DFT results

crystal, symmetry, case, method, remark, result, experiment
Ti4CoAu, P4/mmm, -, EAM (force field), doubtful: it relaxed to a cell whose proportions differ from the given one's by over 8%, elastic modulus C44 58.85 GPa; ν (Hill average) 0.372; longitudinal sound speed in the polycrystalline material 4.645 km/s; polycrystalline transverse sound velocity 2.098 km/s; θD^el 275.6 K, -
tetragonal In4SbSe3, #139, -, r2SCAN, -, formation energy from the elements -0.47 eV per atom, -
tetragonal La4SnTeSe2, #139, -, HSE06, doubtful: it includes the strain energy of another functional's geometry, formation energy from the elements -1.80 eV per atom, -
In4BNAs4, R3m, -, PET-OMat-S (machine-learned potential), -, formation energy from the elements 0.15 eV per atom, -
hexagonal CaIrO3 (calcium iridate), #182, +0.5% (0001) biaxial strain, HISS, -, volume per atom 13.5 Å^3/atom, "unstrained CaIrO3 (Cmcm): volume = 11.31 Å³/atom (293 K, diffraction)"
tetragonal ordered Cs0.5Na0.5Br, #129, -0.75% (001) biaxial strain, r2SCAN, -, average electron effective mass 0.37 mₑ, -
monoclinic Ag3Pd2Sn, #5, P = 10 GPa, AM05, -, density of states N(E) averaged over approximately EF ± 0.2 eV 0.334 states/eV per atom, -
orthorhombic ordered LaP0.8Sb0.2, #71, -, PET-OMat-S (machine-learned potential), without LO-TO splitting, top zone-centre optical mode 253 1/cm, -
trigonal In2Ga2NSb3, #156, -, LAK, -, density of states N(E) averaged over approximately EF ± 0.2 eV 0.227 states/eV per atom, -
LiIn2Se3I, Cm, -, PET-OMAD-S (machine-learned potential), -, G_VRH 10.78 GPa; polycrystalline Young's modulus (Hill) 27.66 GPa; ν (Hill average) 0.282; longitudinal sound speed in the polycrystalline material 2.707 km/s; polycrystalline transverse sound velocity 1.490 km/s; θD^el 160.3 K, -
tetragonal Ni5Co2Sn, #139, P = 2.5 GPa, r2SCAN, -, density of states N(E) averaged over approximately EF ± 0.2 eV 0.775 states/eV per atom; spin polarization P close to the Fermi level -55.45 %; largest single-site spin moment (m_max) 2.023 μB, -
monoclinic Lu3ScHfN4, #8, strained +1.5% in shear between [010] and [100], r2SCAN, -, average distance from each atom to its closest neighbor 2.228 Å; min. Sc–1NN distance 2.181 Å; maximum distance from Sc to its first-shell neighbors 2.430 Å, -
LuGe3O6H3, R3m, -, mBJ, -, theoretical Eg (direct) 3.181 eV, -
anatase titania, #141, -, HSE06, doubtful: two programs disagree under PBEsol, spectral reflectance at 589 nm 15.02 %; 193 nm extinction coefficient 1.113, -
SnPb5O8, P-1, -, MVS, -, theoretical band gap Eg 3.05 eV, -
tetragonal AgTlSiSe4, #82, -, PET-OMAD-S (machine-learned potential), -, formation energy from the elements -0.28 eV per atom, -
monoclinic LaAlSe2, #8, -, r²SCAN0, -, median of the energy distribution of optical transitions 5.322 eV, -
Ga2Al2B3As7, R3m, -, MACE-MPA-0 (machine-learned potential), -, formation energy from the elements -0.04 eV per atom, -
rhombohedral Cu8In3Sn, #160, -, optB88-vdW, -, density of states N(E) averaged over approximately EF ± 0.4 eV 0.257 states/eV per atom, -
monoclinic HfGeN2O, #9, -1% (001) biaxial strain, r2SCAN, -, directionally averaged hole effective mass (harmonic mean) 2.548 mₑ; strain energy 2.060 meV atom⁻¹; mean in-plane stress (negative in compression) -1.713 GPa, -
cubic WCu7, #225, -, PET-OMat-S (machine-learned potential), -, volume per atom 12.6 Å^3/atom, -
tetragonal Co5Ir, #123, -0.5% (001) biaxial strain, PBEsol, -, magnetization M 1.28 μB per atom, -
hexagonal Cr2AlN, #194, -, HSEsol, -, magnetization M 1.25 μB per atom, -
rhombohedral Ag3VS3Te, #160, -, r2SCAN, without LO-TO splitting, top zone-centre optical mode 409 1/cm, -
hexagonal Y2TiCu6, #191, -, LDA, doubtful: it includes the strain energy of another functional's geometry, formation energy from the elements -0.07 eV per atom, -
tetragonal FePt3Ni12, #123, -, PBEsol, -, density of states N(E) averaged over approximately EF ± 0.4 eV 1.354 states/eV per atom; spin polarization P close to the Fermi level -48.80 %; largest single-site spin moment (m_max) 2.825 μB, -
orthorhombic AlBN2, #25, P = 2 GPa, revTPSS, -, directionally averaged hole effective mass (harmonic mean) 1.282 mₑ, -
hexagonal CsHF2 (cesium hydrogen difluoride), #194, -, PBEsol, -, formation energy from the elements -2.32 eV per atom, "CsHF2 (I4/mcm): formation enthalpy = -903.9 kJ/mol, or -2.342 eV/atom (298.15 K)"
monoclinic C4H3RuO4P, #9, -, r²SCAN+D3(BJ), -, volume per atom 14.2 Å^3/atom, -
trigonal NbMo3Se7Te, #156, +1% (0001) biaxial strain, LDA, -, theoretical band gap Eg 0.00 eV, -
Hf2IrAl5, C2/m, on the lattice of Ti2IrAl5, v2-sregTM, -, theoretical band gap Eg 0.00 eV, -
triclinic C13H17Br2N5O2Pt, #2, -, rVV10, -, formation energy from the elements -0.23 eV per atom, -